ordered PbSe0.5Te0.5 (No. 166) | r²SCAN | volume 32.1 Å^3/atom
C2H8N4O3 (No. 14), at 1.5 gigapascals | r2SCAN+D3(BJ) | volume 7.8 Å^3/atom; vs observed: C2H8N4O3 (P21/c) at ambient pressure: volume = 8.65 Å³/atom (293 K, diffraction)
Al4NiPtRu2 (No. 99) | GGA-PBEsol | volume 13.1 Å^3/atom
Mn6S4SeTe (Cm) | PET-OMat-S (machine-learned potential) (remark: not the ground state) | volume 24.3 Å^3/atom
Fe6BN2 (P-31m), at 15 GPa | SOGGA | volume 8.7 Å^3/atom
In2VZr3C2 (No. 156) | SevenNet-l3i5 (machine-learned potential) | volume 17.3 Å^3/atom
Sc2SnN (P63/mmc) | PET-MAD-S 1.6 (machine-learned potential) | volume 16.7 Å^3/atom
Mo3Pt5 (Pmm2) | MEAM (force field) | volume 14.9 Å^3/atom
C26H20N2O4Te4 (C2/c) | r2SCAN+D3(BJ) | volume 12.2 Å^3/atom
WBi2O6 (No. 41), -1% (100) biaxial strain | GGA-PBEsol | volume 13.6 Å^3/atom; vs observed: unstrained WBi2O6 (Pca21): volume = 13.53 Å³/atom (296 K, diffraction)
PtRu3Nb4Si8 (No. 121) | GGA-PBEsol | volume 14.7 Å^3/atom
LaScNb2Si2 (Ima2) | GGA-PBEsol (remark: doubtful: it relaxed to a cell whose proportions differ from the given one's by over 8%) | volume 20.2 Å^3/atom
Zn4Ag3CuLi (No. 44), +0.5% (010) biaxial strain | GGA-PBEsol | volume 14.4 Å^3/atom
PtSrF6 (No. 225) | r²SCAN | volume 20.4 Å^3/atom
W2PbSrSe8 (No. 82) | r²SCAN | volume 29.8 Å^3/atom
AlCd2Cu5 (No. 139) | r²SCAN | volume 13.9 Å^3/atom